First-principles data

At the r²SCAN+rVV10 level, Cd3MgS3Te (R3m) shows a cell volume per atom of 27 Å³ per atom. Experiment gives SrMoO4 (I41/a) a bulk modulus of 73 GPa (from elastic constants compiled in Landolt-Börnstein). At the PET-OMAD-S (machine-learned potential) level, scheelite-type strontium molybdate shows an incompressibility of 69 GPa. According to r2SCAN, magnesium orthovanadate (Mg₃V₂O₈) (Cmce, #64) (+1.5% biaxial strain in the (100) plane, other dimensions held) has a strain energy of 4.527 meV/atom and a mean biaxial stress (tension positive) of 4.289 GPa. At the LAK level, TaSi (Cmcm) shows a mean density of states in a window of roughly ±0.2 eV centred on E_F of 0.450 states/eV per atom.